Simulation summary

r2SCAN predicts that an In-on-Mg substitution in Mg2YPt9 [P4/mmm, No. 123] (1 in 4) has an a-axis length of 4.014 Å, a lattice constant c of 11.93 Å, an average bond length at the dopant site (12 nearest neighbors) of 2.824 Å and a relative change in volume per atom of 1.079 %.

HSE06 predicts that the (0001) surface of MgAg3Zn3 [P63/m] (9.0 Å film) (remark: doubtful: it includes the strain energy of another functional's geometry) has a surface energy per unit area of 0.84 J m⁻².

LDA gives CaAgGe2(010) surface [P2_1/m, No. 11] (8.5 Å film) a theoretical E_gap of 0.00 eV.

HISS gives scheelite-type CaMoO4 [I4_1/a, No. 88] a theoretical largest spacing between adjacent energy levels near the Fermi level of 5.563 eV and a theoretical HOMO-LUMO energy gap ΔEHL of 5.563 eV. As measured, CaMoO4 (I41/a) has a band gap of 4.5 eV (tetragonal scheelite, single crystal, optical absorption).